Computed values

At the LAK level, WMo3Se3S3Te2 (space group Pm, monoclinic) (+1.5% biaxial strain in the (001) plane) shows a calculated energy gap of 0.43 eV.
According to WC, W2MoO9 (space group Cmmm) has a calculated energy gap of 0.24 eV.
According to PBE, the Tl-Ga-Bi compound TlGaBi2 (space group P4/mmm, tetragonal) (+0.8% uniaxial strain along [100]) has a calculated energy gap of 0.00 eV.
At the GW (G₀W₀@PBE) level, cubic CaF2 shows a calculated energy gap of 10.69 eV. Measurements on CaF2 (Fm-3m) find a band gap of 12.0 eV.
According to LDA, WSTe (space group P-3m1) (-2.25% biaxial strain in the (0001) plane, other dimensions held) has a calculated energy gap of 0.21 eV.
According to PBEsol, scandium indium aluminum nitride (ScInAl2N4) (space group P3m1, trigonal) (at 4.5 GPa) has a calculated energy gap of 1.63 eV.
According to HSE06@PBE, SiO2 (space group Ama2, orthorhombic) (-1% biaxial strain in the (100) plane) has a calculated energy gap of 7.54 eV. In the lab, unstrained SiO2 (quartz, P3121) shows a band gap of 9.0 eV (approximate).
According to PBE, the Ag-Co-Bi compound Ag2CoBi (space group Fm-3m, cubic) (on the lattice of Ag2CoSn) has a calculated energy gap of 0.00 eV.
At the r²SCAN+rVV10 level, hafnium tantalum nitride (HfTa7N8) (space group Cmmm, orthorhombic) shows a calculated energy gap of 0.00 eV.
According to r2SCAN, NaBiTi2O6 (space group P4/mmm) has a calculated energy gap of 2.44 eV. As measured, Na0.5Bi0.5TiO3 (alloy, R3c) has an optical gap of 3.03 eV (ceramic, UV-visible).
At the revPBE level, the Ni-Cu compound Ni2Cu3 (space group C2/m, monoclinic) shows a calculated energy gap of 0.00 eV.
At the HSE06 level, copper zinc oxide (CuZnO2) (space group P-4m2, tetragonal) shows a calculated energy gap of 0.00 eV.